Computed values

Within PBEsol, Ag2CdSiS2Se2 in C2 (+1.6% uniaxial strain along [010]) is found to have a hole mass (harmonic mean over directions) of 1.025 m_e, an energy relative to the unstrained cell of 0.523 meV/atom and a uniaxial stress, positive in tension of 0.481 GPa.
hafnium cobalt nickel silicide (Hf4CoNi3Si4) in Pmm2 was studied in HSE06, where its formation energy equals -0.39 eV per atom.
nickel chromium tantalum oxide (Ni2CrTaO6) in R3 was studied in OFR2 (remark: doubtful), where its mean electron effective mass equals 3.11 electron masses.
inverse Heusler CoMn2Ge was studied in WC, where its net magnetic moment equals 0.75 μB per atom. When it is measured, the saturation moment per atom is 0.7475 μB (polycrystal, 5 K, SQUID).
MoLi3O3Cl3 in R3 was studied in r²SCAN, where its volume equals 14.8 Å³ per atom.
Within BEEF-vdW, lead mercury sulfide (PbHgS2) in P4/mmm is found to have a density of states within about 0.2 eV of the Fermi level of 0.322 states/eV per atom.
Te3Se4 in C2/m was studied in PBEsol+D3, where its calculated band gap equals 0.00 eV.
hafnium aluminum nitride (Hf5Al2N3) in R-3m (+1% axial strain in the [11-20] direction) was studied in HSE06, where its density of states within about 0.2 eV of the Fermi level equals 0.267 states/eV per atom.